| compound | symmetry | system | theory | remark | result | lab value |
|---|---|---|---|---|---|---|
| ThCu$_{2}$H$_{2}$ | P6/mmm | neutral thorium vacancy, 30-atom supercell | r²SCAN | - | average outward movement of the atoms coordinating the defect site 0.058 Å; displacement d$_{max}$ of the most displaced host atom 0.070 Å | - |
| rhombohedral germanium telluride(11-20) surface | - | film thickness 4.2 Å | LDA | doubtful: it includes the strain energy of another functional's geometry | surface energy γ 0.42 J m⁻² | - |
| NiPtMo(100) surface | Imm2 | film thickness 4.0 Å | GGA-PBEsol | - | E$_{vac}$ − E$_F$ 4.95 eV | - |
| In2Al2AsSb3 | Pm | - | r²SCAN | - | length of lattice vector a 8.834 Å; unit-cell edge length b 4.414 Å; length of lattice vector c 12.47 Å | - |
| PtNi | - | (100) thin film, ~9 Å thick ({111} of the parent cubic lattice) | GGA-PBE | - | E$_{vac}$ − E$_F$ 5.41 eV | - |
| rock-salt cadmium oxide | - | point defect $\mathrm{P_{O}}$, substitution level 1/16 | HSEsol | doubtful | total magnetic moment per cell 0.249 μB; maximum atom-resolved spin moment 0.045 μB | - |
| CdI2-type platinum dioxide | - | - | WC | - | conduction-band effective mass 0.88 m₀ | - |
| indium monosulfide (InS) | P-6m2 | 2D slab, 1-layer-thick film | LDA | - | electron affinity (EA) 4.66 eV | - |
| MgCNi3 | Pm-3m | - | GGA-PBEsol | - | length of lattice vector a 3.774 Å | a = 3.812 Å (powder) |
| SnSi$_3$CGe$_3$ | Cm | - | r²SCAN | - | conduction-band effective mass 0.25 m₀ | - |
| zinc-blende mercury selenide | F-43m | - | GGA-PBE | - | length of lattice vector a 6.260 Å; ρ 7.568 g/cm^3; average distance from each atom to its closest neighbor 2.711 Å; min. internuclear distance 2.711 Å | a = 6.084 Å (zincblende, 298 K), density = 8.26 g/cm³ (298 K) |
| Sn$_3$HfO$_8$ | P2/m | point defect $\mathrm{Ga_{Sn}}$ (site 2 of 2), substitution level 1/6 | GGA-PBE | doubtful | total magnetic moment per cell 0.151 μB; maximum atom-resolved spin moment 0.031 μB | - |